HSE06 run on Al2Ti2O7 (space group C2/c), +0.75% uniaxial strain along [001] finished: theoretical band gap = 5.3 eV
HSE06 run on TiIr2Ga (space group I4/mmm, no. 139), -2% uniaxial strain parallel to [001] finished: theoretical band gap = 0.0 eV
HSE06 run on Li2Ti7Nb6O30 (space group P3), -3% uniaxial strain along [1-100] finished: theoretical band gap = 4.0 eV
r2SCAN run on C4H12CuN2O4 (space group P21/c, no. 14), P = 2 GPa finished: theoretical band gap = 1.6 eV
LAK run on Ga4Al3Sb2As5 (space group Imm2, no. 44) finished: theoretical band gap = 1.1 eV
HSE06 run on Fe4ZnGaN2 (space group P-6m2, no. 187) (remark: doubtful: the cell isn't fully relaxed) finished: theoretical band gap = 0.0 eV
DD-r2SCANH run on γ-GaSe (space group R3m), at 4.5 GPa finished: theoretical band gap = 1.6 eV [measured: GaSe (R3m) at ambient pressure: band gap 2.01 eV (295 K, photoluminescence peak)]
PBEsol run on CsMg2Cu2As3 (space group Pmmm, no. 47), P = 1 GPa finished: theoretical band gap = 0.0 eV
PBEsol+SOC run on RuFeIr4 (space group Pmmm, no. 47) finished: theoretical band gap = 0.0 eV
LDA run on Nb7Ni (space group R-3m, no. 166) finished: theoretical band gap = 0.0 eV
GAM run on Hf5ZrMnMg5 (space group Imm2, no. 44), keeping the Hf5ZrMnZn5 lattice finished: theoretical band gap = 0.0 eV
r2SCAN run on Zr2VN3 (space group Immm, no. 71), +0.5% uniaxial strain parallel to [100] finished: theoretical band gap = 0.0 eV
evGW0@r2SCAN run on TlVF8 (space group Amm2), +2% uniaxial strain along [001] finished: theoretical band gap = 4.6 eV
HSE06 run on CsCuF6 (space group R-3), +1.5% biaxial strain in the (10-10) plane, other dimensions held finished: theoretical band gap = 2.9 eV
HISS run on Ru2Ni3Al3Si2 (space group Amm2, no. 38), +1% isotropic strain within the (001) plane finished: theoretical band gap = 0.0 eV
r2SCAN+rVV10 run on AgNiRhCl6 (space group P-31m, no. 162) finished: theoretical band gap = 1.1 eV